{"compound": "CaIrO3-type magnesium metagermanate", "system": "(100) biaxial strain, ε∥ = +1%, ε⊥ = 0", "method": "vdW-DF2", "computed direct gap Eg,dir [eV]": 2.639, "observed": "unstrained MgGeO3 (Pbca): optical gap = 5.68 eV (polycrystal, 295 K, diffuse reflectance)"}
{"compound": "α-gallium nitride", "system": "uniaxially strained by +2.4% along [1-100]", "method": "PBEsol+D3", "computed direct gap Eg,dir [eV]": 1.806, "observed": "unstrained GaN (P63mc): band gap = 3.4 eV (bulk)"}
{"compound": "La2PdZnO6", "space_group": "R-3, rhombohedral", "method": "DFT-HSE06", "computed direct gap Eg,dir [eV]": 3.151, "harmonic average of the effective mass of holes over crystal directions [m0]": 2.560}
{"compound": "ordered Mg0.75Zn0.25O", "space_group": "Pm-3m, cubic", "method": "HLE17", "computed direct gap Eg,dir [eV]": 4.354}
{"compound": "AlY2LuO6", "space_group": "P3m1, trigonal", "method": "AM05", "computed direct gap Eg,dir [eV]": 3.324}
{"compound": "cotunnite hafnium oxide", "system": "biaxial ε∥ = -1.2%, (001) plane", "method": "evGW0@r2SCAN", "computed direct gap Eg,dir [eV]": 4.948, "observed": "unstrained HfO2 (phase not stated): smallest direct gap = 5.9 eV"}
{"compound": "PdAl2F6", "space_group": "Fm-3m, cubic", "system": "keeping the PdTl2F6 lattice", "method": "WC", "computed direct gap Eg,dir [eV]": 0.742}
{"compound": "yttrium tantalate", "space_group": "Cmc21, orthorhombic", "system": "keeping the LaTaO4 lattice", "method": "HSEsol", "computed direct gap Eg,dir [eV]": 5.306, "observed": "unstrained YTaO4 (C2/c): optical gap = 5.0 eV (single crystal, absorption edge from Tauc plots of polarized transmittance)"}
{"compound": "Ba4As2HBr", "space_group": "R-3m, rhombohedral", "method": "HSEsol", "computed direct gap Eg,dir [eV]": 1.870}
{"compound": "Li6SbO5I", "space_group": "F-43m, cubic", "method": "DFT-HSE06", "computed direct gap Eg,dir [eV]": 3.886, "harmonic average of the effective mass of holes over crystal directions [m0]": 2.383}
{"compound": "LiCuAl2Se4", "space_group": "I-4", "method": "GW (G₀W₀@r2SCAN)", "computed direct gap Eg,dir [eV]": 2.876}
{"compound": "Ba2Nb2O7", "space_group": "C2/m", "system": "at 4 GPa", "method": "AM05", "remark": "doubtful: it relaxed to a cell whose proportions differ from the given one's by over 8%", "computed direct gap Eg,dir [eV]": 4.298}
{"compound": "tetragonal antiperovskite Li2HOCl", "method": "GW (G₀W₀@HSE06)", "computed direct gap Eg,dir [eV]": 9.069}
{"compound": "LaZrTaO6", "space_group": "P42nm, tetragonal", "method": "DFT-r2SCAN", "computed direct gap Eg,dir [eV]": 3.660}
{"compound": "Al3GaP2As2", "space_group": "Amm2", "system": "+1.6% uniaxial strain along [100]", "method": "DFT (LDA)", "computed direct gap Eg,dir [eV]": 1.175}
{"compound": "ordered ZnS0.4Se0.2Te0.4", "space_group": "I-4m2, tetragonal", "method": "DFT-HSE06", "computed direct gap Eg,dir [eV]": 2.005, "harmonic average of the effective mass of holes over crystal directions [m0]": 0.343}
{"compound": "CuAgZnGeS4", "space_group": "I-4, tetragonal", "system": "+3.38% [110]/[001] shear strain", "method": "DFT-HSE06", "computed direct gap Eg,dir [eV]": 1.602, "ΔE vs. the undeformed cell [meV per atom]": 2.648, "τ_shear [GPa]": 1.234}
{"compound": "Sn2F3Br", "space_group": "Cmcm, orthorhombic", "method": "DFT-HSE06", "computed direct gap Eg,dir [eV]": 3.667}
{"compound": "Ba2AlBiO6", "space_group": "Fm-3m, cubic", "method": "QSGW", "computed direct gap Eg,dir [eV]": 2.408}
{"compound": "LaPtSbO6", "space_group": "P312", "system": "-0.8% biaxial strain in the (0001) plane", "method": "DFT-HSE06", "computed direct gap Eg,dir [eV]": 4.333}
{"compound": "3R-WS2", "space_group": "R3m", "system": "+2.4% uniaxial strain along [1-100], other dimensions held", "method": "rev-vdW-DF2", "computed direct gap Eg,dir [eV]": 1.706, "observed": "unstrained WS2 (3R, R3m): smallest direct gap = 2.06 eV (77 K, A exciton transition energy, exciton binding not added)"}
{"compound": "BaZrO3", "space_group": "I4/mcm", "system": "+1.5% shear strain between [110] and [001]", "method": "DFT-HSE06", "computed direct gap Eg,dir [eV]": 4.680, "observed": "unstrained BaZrO3 (cubic perovskite, Pm-3m): smallest direct gap = 4.86 eV (UV-visible transmittance)"}
{"compound": "ordered Ga0.4Al0.6P0.8As0.2", "space_group": "Imm2, orthorhombic", "system": "8 GPa", "method": "RS-DDH", "computed direct gap Eg,dir [eV]": 2.153}
{"compound": "magnesium nitride", "space_group": "R-3c, rhombohedral", "system": "uniaxially strained by -1% along [0001]", "method": "DD-PBE0", "computed direct gap Eg,dir [eV]": 2.429, "observed": "unstrained Mg3N2 (anti-bixbyite, Ia-3): band gap = 2.8 eV"}